{"compound": "Ba2HgO2Br2", "space_group": "C2/m", "system": "S substituting for Br, 1 in 8", "method": "HSE06 hybrid DFT", "substitution energy [eV]": 2.68}
{"compound": "fluorite calcium difluoride", "method": "HSEsol", "calculated smallest direct gap [eV]": 9.475, "measured": "smallest direct gap 12.1 eV (far-UV reflectance)"}
{"compound": "Hf2AsP", "space_group": "R-3m", "system": "W substituting for Hf, 1 in 32", "method": "HSE06 hybrid DFT", "density of states within about 0.4 eV of the Fermi level [states/eV per atom]": 0.316}
{"compound": "barium hexafluoronickelate(IV)", "space_group": "R3̄m, rhombohedral", "system": "(112̄0) surface, 11.0 Å thick", "method": "r2SCAN meta-GGA", "ionization potential [eV]": 8.96}
{"compound": "ScIrCoB₂", "space_group": "I4̄m2, tetragonal", "system": "neutral missing scandium atom (VSc), 25-atom supercell", "method": "r2SCAN meta-GGA", "density of states within about 0.4 eV of the Fermi level [states/eV per atom]": 0.451}
{"compound": "YCoRuGe₂", "space_group": "I4̄m2, tetragonal", "method": "MACE-MPA-0 (machine-learned potential)", "shear modulus (Hill average) [GPa]": 54.50, "Young's modulus (Hill average) [GPa]": 142.3, "elastic constant C11 [GPa]": 181.3, "elastic constant C12 [GPa]": 85.44, "elastic constant C13 [GPa]": 97.27, "elastic constant C33 [GPa]": 177.0}
{"compound": "SrCaAuN", "space_group": "Cmcm", "system": "(110) surface, 10.8 Å film", "method": "PBEsol+D3(BJ)", "ionization potential [eV]": 1.56}
{"compound": "La₂PtSe", "space_group": "P6₃/mmc, hexagonal", "method": "DFT (PBEsol)", "volume [Å³ per atom]": 27.7}
{"compound": "(110)-oriented Ba₄CaZn surface", "space_group": "P4/mmm, tetragonal", "system": "8.7 Å thick", "method": "r2SCAN meta-GGA", "work function [eV]": 2.35}
{"compound": "Hf₃Zr₃ZnBi₂", "space_group": "P31m, trigonal", "system": "neutral bismuth on the zirconium site (BiZr), 27-atom supercell", "method": "HSE06 hybrid DFT", "density of states within about 0.4 eV of the Fermi level [states/eV per atom]": 0.499}
{"compound": "Nb₅Se₄", "space_group": "I4/m, tetragonal", "system": "tantalum on the niobium site (TaNb) (12-fold site), site fraction 1/15", "method": "PET-MAD-S 1.6 (machine-learned potential)", "substitution energy [eV]": 0.20}
{"compound": "(112̄0)-oriented CsYSnCl₆ surface", "space_group": "P312, trigonal", "system": "3.6 Å thick", "method": "DFT (PBEsol)", "calculated smallest direct gap [eV]": 3.103}